DFT results

crystal, space group, system, measured, theory, remark, result
TiMo2ReS8, No. 156, -, -, LDA, doubtful, density of states within about 0.4 eV of the Fermi energy 0.317 states/eV per atom
Mn3Pt, No. 115, (001)-plane biaxial strain: -0.75%, "unstrained Mn3Pt (cubic, Pm-3m): ordered moment 3 μB (for Mn, 77 K)", r2SCAN, -, density of states within about 0.4 eV of the Fermi energy 0.622 states/eV per atom; largest local spin magnetic moment μ_spin 3.470 Bohr magnetons
Pd2Ag7Cu3Sn4, No. 6, -, -, PBE, -, density of states within about 0.4 eV of the Fermi energy 0.311 states/eV per atom
TiNb2N3, No. 123, -, -, WC, -, density of states within about 0.4 eV of the Fermi energy 0.464 states/eV per atom
Cl, -, sheet, -, MS2, -, density of states within about 0.4 eV of the Fermi energy 0.399 states/eV per atom
W4S3Te5, No. 6, -, -, r2SCAN, -, density of states within about 0.4 eV of the Fermi energy 0.231 states/eV per atom
TaMo3S8, No. 44, -, -, GFN1-xTB (tight binding), -, density of states within about 0.4 eV of the Fermi energy 0.296 states/eV per atom
HfZr3Se8, No. 65, -, -, LDA, -, density of states within about 0.4 eV of the Fermi energy 0.677 states/eV per atom
WMoN2, No. 156, (0001)-plane biaxial strain: +1.5%, -, PBE, -, density of states within about 0.4 eV of the Fermi energy 0.394 states/eV per atom; mean biaxial stress (tension positive) 8.227 GPa
D8₈ Mn5Si3, -, -, "ordered moment 2.3 μB (for Mn, the largest of the sites' moments)", WC, -, density of states within about 0.4 eV of the Fermi energy 0.862 states/eV per atom; spin polarization P close to the Fermi level -2.16 %; largest local spin magnetic moment μ_spin 2.752 Bohr magnetons
Hf5NbC2N4, P-3m1, -, -, r2SCAN, -, density of states within about 0.4 eV of the Fermi energy 0.278 states/eV per atom
Fe3Ni6GeSi2, No. 164, -, -, PBE, -, density of states within about 0.4 eV of the Fermi energy 0.827 states/eV per atom; spin polarization P close to the Fermi level -44.97 %; largest local spin magnetic moment μ_spin 2.869 Bohr magnetons
La5Pb3, No. 193, -, -, PBE, -, density of states within about 0.4 eV of the Fermi energy 1.091 states/eV per atom
CsMnP, P4/nmm, spins ferromagnetic, "CsMnP (P4/nmm): ordered moment 3.55 μB (for Mn, at 5 K, by neutron diffraction, on a powder)", LDA, -, density of states within about 0.4 eV of the Fermi energy 0.904 states/eV per atom; spin polarization P close to the Fermi level -44.86 %; largest local spin magnetic moment μ_spin 1.530 Bohr magnetons
NbO2, C2/m, +1.2% biaxial strain in the (100) plane, -, AM05, -, density of states within about 0.4 eV of the Fermi energy 0.293 states/eV per atom
HfMoN2, No. 156, (0001)-plane biaxial strain: -0.8%, -, PBEsol, -, density of states within about 0.4 eV of the Fermi energy 0.350 states/eV per atom; energy relative to the unstrained structure 2.528 meV atom⁻¹; mean biaxial stress (tension positive) -4.743 GPa
Ti3Ta2Nb2N7, No. 160, external pressure of 6 GPa, -, rSCAN, -, density of states within about 0.4 eV of the Fermi energy 0.400 states/eV per atom
PdS2, Pbca, +0.8% biaxial strain in the (010) plane, -, optB88-vdW, -, density of states within about 0.4 eV of the Fermi energy 0.193 states/eV per atom
NbW3S7Se, No. 8, +2% [100] uniaxial strain, -, GFN1-xTB (tight binding), -, density of states within about 0.4 eV of the Fermi energy 0.326 states/eV per atom; energy relative to the unstrained structure 1.099 meV atom⁻¹; uniaxial normal stress (compression negative) 0.939 GPa
Bi8Se3S, P3m1, +2.4% uniaxial strain along [0001], -, MS2, -, density of states within about 0.4 eV of the Fermi energy 0.397 states/eV per atom
TaNb3S8, No. 160, -, -, LDA, doubtful, density of states within about 0.4 eV of the Fermi energy 0.653 states/eV per atom
Ti4S5Se3, P3m1, P3m1 order with 10% unlike pairs, -, r2SCAN, -, density of states within about 0.4 eV of the Fermi energy 0.265 states/eV per atom
V4Ni4GeSi3, Pm, -, -, PBEsol, -, density of states within about 0.4 eV of the Fermi energy 0.814 states/eV per atom
MoNbAl4, No. 3, -, -, r²SCAN+D3(BJ), -, density of states within about 0.4 eV of the Fermi energy 0.677 states/eV per atom